Computed values

monoclinic C₆HCl₂N₃O₆ (C2, No. 5), at 1.5 GPa by r²SCAN+D3(BJ) => calculated smallest direct gap 2.877 eV
orthorhombic Y₃Ni₄As₄ (Immm, No. 71) by WC (remark: doubtful: it includes the strain energy of another functional's geometry) => formation energy from the elements -0.97 eV atom⁻¹
monoclinic Mo₂WSe₆ (C2/m, No. 12) by r²SCAN+rVV10 => crystal density 7.213 g/cc, nearest-neighbor distance averaged over all atoms 2.504 Å, cell parameter a 14.35 Å, lattice parameter b 3.352 Å, c-axis lattice parameter 8.753 Å, β (conventional cell) 111.7 deg
MoCu3Co2 (P-6m2) by r²SCAN => formation energy from the elements 0.25 eV atom⁻¹
trigonal Co₂AuCuSn₄ (P3̄m1, No. 164) by PBEsol (remark: without LO-TO splitting) => highest-frequency Γ mode without LO–TO splitting 245 cm-1
TiNiGe half-Heusler, +0.8% uniaxial strain along [111] by HSEsol => calculated energy gap 0.85 eV
triclinic V₂AgO₆ (P1̄, No. 2) by HSE06 => max. atomic spin moment m_s 0.533 μB
Zr6NiIn2 (P-62m) by PBEsol => formation energy from the elements -0.30 eV atom⁻¹
monoclinic C₃H₆N₂S (P2₁/c, No. 14) by rVV10 (remark: doubtful: the cells may differ in a second way, such as a distortion that only some of them made, so their differences needn't come from the stated change) => calculated energy gap 3.44 eV
cubic CrCo₃S₄ (P4̄3m, No. 215) by PET-OMat-S (machine-learned potential) => polycrystalline P-wave velocity 4.384 km/s, shear sound speed (polycrystalline) 2.262 km/s, θ_D^el 293.2 K
triclinic Na₂H₁₆SO₁₂ (P1̄, No. 2) by HSE06+D3 => mean atomic volume 8.4 Å3/atom [observed: volume = 8.45 Å³/atom (293 K, diffraction)]
rhombohedral NaLi₅S₆ (R32, No. 155) by SevenNet-0 (machine-learned potential) (remark: without LO-TO splitting) => highest-frequency Γ mode without LO–TO splitting 498 cm-1
Ni3Fe (Pmmm) by PET-OMat-S (machine-learned potential) => bulk modulus 179 GPa
tetragonal TiPdAu (I4mm, No. 107) by LDA => electronic density of states near the Fermi level (within about 0.2 eV) 0.541 states/eV per atom, mean Fermi speed 3.547 10⁵ m/s
rhombohedral Lu₂S₃ (R3̄m, No. 166) by MACE-MPA-0+D3(BJ) (machine-learned potential) => mean atomic volume 24.2 Å3/atom
rhombohedral CsHgN₃O₆ (R3, No. 146), -1.5% biaxial strain in the (0001) plane by HSE06 => strain component in the direction normal to (0001) 1.610 %
rhombohedral Co₄PtRh₃ (R3m, No. 160), at 5 GPa by r²SCAN => calculated energy gap 0.00 eV
rhombohedral Pd₃Au₂Sn₃ (R3̄m, No. 166) by HSE06 (remark: doubtful) => electronic density of states near the Fermi level (within about 0.2 eV) 0.326 states/eV per atom
IrIn2BiO8 (Cmmm), +1.6% biaxial strain in the (001) plane by BEEF-vdW => net magnetic moment μ 0.15 μ_B/atom
orthorhombic InAl₃As₃Bi (Amm2, No. 38) by PBEsol => formation energy from the elements -0.21 eV atom⁻¹
trigonal ordered In₀.₅Al₀.₅As (P3m1, No. 156) by PBEsol => min. optical phonon freq. at Γ (imag. as negative) 51.21 cm-1
monoclinic ordered Ge₀.₅Sn₀.₅O₂ (C2, No. 5), at 7.5 GPa by r²SCAN => mean atomic volume 13.2 Å3/atom
monoclinic ScCr₅ (C2/m, No. 12) by PBEsol => formation energy from the elements 0.23 eV atom⁻¹
rhombohedral LaAsO₃ (R3m, No. 160) by LDA (remark: doubtful: it relaxed to a cell whose proportions differ from the given one's by over 8%) => bulk modulus 48 GPa